DFT results

formula, symmetry, lab value, theory, volume [Å³/atom]
LuCuS2, R-3m, LuCuS2 (Pnma): volume = 20.06 Å³/atom (diffraction), HSEsol, 17.9
MnLiF4, P1, -, r2SCAN+U, 14.8
SrRbBr3, Pnma, -, r2SCAN+rVV10, 37.5
SiB3O6, C2, -, DFT (PBE), 29.3
VBN2, R3m, -, r2SCAN meta-GGA, 7.4
TlNaO2, R-3m, -, r2SCAN+rVV10, 13.2
NbLi7O6, P1, -, r2SCAN meta-GGA, 8.9
SnMnO4, P2/c, -, r2SCAN+U, 10.5
Sc2Cu2PbO5, C2/m, -, r2SCAN+rVV10, 14.7
K2NaVO4, I-4, -, r2SCAN meta-GGA, 16.6
L12 Al3Li, -, -, DFT (PBE), 16.3
AgAsO3, P-1, AgAsO3 (Pca21): volume = 13.57 Å³/atom (diffraction), DFT (PBEsol), 12.1
RuIrCu2Zn4, P4/mmm, -, r2SCAN meta-GGA, 13.0
bismuth ferrite (BiFeO3), Pmc21, "BiFeO3 (R3c): volume = 12.46 Å³/atom (298 K, diffraction)", r2SCAN+U, 13.3
Sr2BC3N3, Cm, -, r2SCAN meta-GGA, 16.8
antifluorite potassium oxide, Fm-3m, volume = 22.22 Å³/atom (diffraction), r2SCAN meta-GGA, 21.5
Zn4RbSb3, R-3m, -, DFT (PBE), 28.3
PtCs2Sb2, Cmmm, -, DFT (PBE), 40.3
Fe2Se3, C2/m, -, r2SCAN meta-GGA, 26.4
LaRhTl5, P4/mmm, -, r2SCAN meta-GGA, 26.0
SnCuPd, Pnma, -, r2SCAN meta-GGA, 16.1
Sn2Sb4Te5, R-3m, -, DFT (PBE), 32.9
Re2La3N7, I4/mmm, -, r2SCAN meta-GGA, 14.4
YLaB4, P6/mmm, -, r2SCAN meta-GGA, 13.0
NiMoAs, P-62m, -, DFT (PBE), 13.7
VTa2N3, P-62m, -, r2SCAN meta-GGA, 10.1
AlLiK2N2, Ibam, -, r2SCAN meta-GGA, 14.4
Ir3EuSi2, Imma, -, DFT (PBE), 16.6
MnTh2N2, I4/mmm, -, r2SCAN+rVV10, 22.0
LiOH·2H2O, Pm, -, r2SCAN+D4, 7.9
U2MoO7(PO4), I-4m2, -, r2SCAN meta-GGA, 20.4
PtCeP, P63/mmc, -, r2SCAN meta-GGA, 20.5